First-principles data

compound; space group; case; method; remark; ionisation energy [eV]; measured
scacchite (MnCl2); R-3m; sheet, 3 layers; GGA-PBEsol; not the ground state; 6.23; -
4H-SiC; P63mc; (10-10) surface, 8.0 Å film, hydrogen-capped; HSE06@PBE; -; 5.62; -
beta-GaSe; P63/mmc; ultrathin sheet, 3-layer slab; LDA+SOC; -; 5.51; GaSe (P-6m2): ionisation energy = 5.4 eV (ultraviolet photoemission in ultrahigh vacuum)
wurtzite MgSe (10-10) surface; P63mc; 14.6 Å thick; RPBE+D3; -; 6.25; -
RbNaHI; P4mm; (110) surface, 6.1 Å film; GGA-PBE; -; 4.58; -
monoclinic Si (001) surface; C2/m; slab thickness 4.7 Å, H-passivated; HSE06@PBE; -; 5.69; -
ZrHf3O8; Cmmm; (100) surface, 10.3 Å film; r2SCAN+D3(BJ)-ATM; -; 7.21; -
InBP2; R3m; (11-20) surface, 7.3 Å film; r2SCAN+rVV10; -; 5.20; -
monoclinic ordered GaAs0.8Sb0.2 (010) surface; Cm; 6.1 Å thick; GGA-PBEsol; -; 4.91; -
orthorhombic Mg1 O5 Zr2 (001) surface; Cmcm; 10.4 Å thick; PW91; -; 5.41; -
3R-MoS2; R3m; ultrathin sheet, 3-layer slab; GGA-PBEsol; doubtful; 5.34; MoS2 (2H monolayer, P63/mmc): ionisation energy = 6.02 eV (monolayer, UPS)
chalcopyrite ZnGeP2 (110) surface; I-42d; 7.7 Å thick; PBE0@PBE; -; 6.10; -